Simulation summary

compound; space group; case; method; result; observed
rhombohedral In2O3; -; -; evGW0 from r2SCAN; minimum direct band gap (evGW0) 3.24 eV; In2O3 (cubic bixbyite, Ia-3): band gap 2.9 eV
ZnSeO3; Pnma, #62; As_Se defect; derived from HSE06, and from the study of a defect (r2SCAN+rVV10, against HSE06's band edges, with one trapped carrier's self-interaction removed); depth of the dopant acceptor level from the nearest band edge 2.15 eV; -
ordered Cs0.5Rb0.5CO2; P21/c, #14; -; r2SCAN+rVV10; magnetic moment 0.00 μB per atom; -
Zn13AlO14; P3, #143; -; r²SCAN; mean atomic volume 11.8 A^3/atom; -